First-principles data

LaAc3Fe4O12 in Pm was studied in r²SCAN+U, where its mean atomic volume equals 12.6 Å3/atom.

KMoP2Se7 in C2 was studied in r2SCAN, where its mean atomic volume equals 29.1 Å3/atom.

KClO3 in #62 was studied in r2SCAN, where its mean atomic volume equals 17.0 Å3/atom. In experiments on KClO3 (Pnma), the volume is 17.35 Å³/atom (296 K, diffraction).

Within r2SCAN, La3Tm3AuBi2 in #189 is found to have a mean atomic volume of 30.6 Å3/atom.

Within r2SCAN, Li3PO4 in #186 is found to have a mean atomic volume of 9.6 Å3/atom. In the lab, Li3PO4 (Pnma) shows a volume of 9.89 Å³/atom (diffraction).

Mn2Se3 in #166 was studied in r2SCAN, where its mean atomic volume equals 21.6 Å3/atom.

Within PBE, CsSbCl6 in #15 is found to have a mean atomic volume of 34.5 Å3/atom.

calcite-type CrBO3 was studied in r2SCAN, where its mean atomic volume equals 8.7 Å3/atom. In the lab, it shows a volume of 8.59 Å³/atom (diffraction).

CsCuSe3 in #15 was studied in r2SCAN, where its mean atomic volume equals 34.4 Å3/atom.

Within r²SCAN+rVV10, Ga(OH)F2 in #5 is found to have a mean atomic volume of 9.4 Å3/atom.

Rb2MnCrO4 in #82 was studied in PBE, where its mean atomic volume equals 17.5 Å3/atom.

Within r2SCAN, NaLa2Ni2N3 in #139 is found to have a mean atomic volume of 16.3 Å3/atom.

Within r²SCAN+rVV10, CsVF3 in #166 is found to have a mean atomic volume of 16.2 Å3/atom.

Within r2SCAN, Pr2NiGaO6 in #2 is found to have a mean atomic volume of 11.4 Å3/atom.

LuOCl in P4/nmm was studied in r²SCAN+rVV10, where its mean atomic volume equals 15.9 Å3/atom.

Within r2SCAN, Ti4MoCu in #123 is found to have a mean atomic volume of 15.7 Å3/atom.

WMnP in #62 was studied in r2SCAN, where its mean atomic volume equals 12.5 Å3/atom.

Within r²SCAN+U, AgWF8 in #11 is found to have a mean atomic volume of 13.6 Å3/atom.

Ba2AsCl in #141 was studied in r²SCAN+rVV10, where its mean atomic volume equals 35.8 Å3/atom.

Within r²SCAN+rVV10, Cs4RaNp3O12 in #38 is found to have a mean atomic volume of 19.3 Å3/atom.

Within r²SCAN+U, Cs2MnPdCl6 in #123 is found to have a mean atomic volume of 26.1 Å3/atom.

Al2Si2O7 in #12 was studied in r2SCAN, where its mean atomic volume equals 9.8 Å3/atom.

Within r²SCANh, YAuO2 in R-3m is found to have a mean atomic volume of 16.4 Å3/atom.

Within r²SCAN+rVV10, CsNiTaTeSe2 in #63 is found to have a mean atomic volume of 26.4 Å3/atom.